First-principles data

BaMnSTe in Pmm2 by PET-OMat-S (machine-learned potential) => volume 30.4 Å³/atom
cubic ILi in Fm-3m by PET-OMAD-S (machine-learned potential) => volume 25.7 Å³/atom; vs experimental value: volume 27.00 Å³/atom (diffraction)
RuMo2Al in Fm-3m by r²SCAN => volume 14.9 Å³/atom
wurtzite MgO in P63mc, +3% biaxial strain in the (11-20) plane by GGA-PBE => volume 12.6 Å³/atom; vs experimental value: unstrained MgO (Fm-3m): volume 9.33 Å³/atom (298 K, diffraction)
rhombohedral AsCNbTi in R3m by PET-OMat-S (machine-learned potential) => volume 14.1 Å³/atom
BaZrS3 in P63/mmc by SevenNet-0 (machine-learned potential) => volume 26.0 Å³/atom
Ag2LiScCl6 in Fm-3m, at 4.5 GPa by r²SCAN => volume 20.8 Å³/atom
monoclinic C4MoTi2W in C2/m, +3% biaxial strain parallel to (001) by PET-MAD-S 1.6 (machine-learned potential) => volume 10.6 Å³/atom
rhombohedral B6C6CaLu in R3m by PET-OMat-S (machine-learned potential) (remark: doubtful: it relaxed to a cell whose proportions differ from the given one's by over 8%) => volume 9.9 Å³/atom
tetragonal Cu3O4Zn in P4mm by LDA => volume 11.1 Å³/atom
HfTiO4 in P-4m2 by BLYP => volume 11.2 Å³/atom
bcc Ru by r²SCAN => volume 14.0 Å³/atom; vs experimental value: Ru (P63/mmc): volume 13.57 Å³/atom (diffraction)
Mo in Im-3m by LDA => volume 15.2 Å³/atom; vs experimental value: volume 15.59 Å³/atom (diffraction)
monoclinic NiPS3 in C2/m, +1% biaxial strain parallel to (001) by LDA => volume 17.2 Å³/atom
cubic Mg3O4Zn in Pm-3m by GGA-PBEsol => volume 9.5 Å³/atom
rock salt GeS in Fm-3m, at 15 GPa by LDA => volume 15.9 Å³/atom; vs experimental value: GeS (Pnma) at ambient pressure: volume 20.54 Å³/atom (diffraction)
cubic Mn3Ga in Fm-3m by PET-OMat-S (machine-learned potential) (remark: not the ground state) => volume 12.1 Å³/atom
Ga4AlP4As in Imm2, +0.8% biaxial strain in the (001) plane by GGA-PBEsol => volume 20.8 Å³/atom
wurtzite GeSi in P6_3mc by GFN1-xTB (tight binding) => volume 23.2 Å³/atom
tetragonal AuInMnZr in P4mm, +2% biaxial strain parallel to (110) by GGA-PBE => volume 19.7 Å³/atom
ZrSi3O8 in C2/m by r²SCAN => volume 8.9 Å³/atom
orthorhombic Hf3N8Si3 in Imm2 by PET-OMat-S+D3(BJ) (machine-learned potential) => volume 11.3 Å³/atom
orthorhombic Al3O9Sc2Y in Cmmm by SevenNet-0 (machine-learned potential) => volume 10.1 Å³/atom
MgZn3O4 in Amm2, -2.4% uniaxial strain along [010] by vdW-DF-cx => volume 11.9 Å³/atom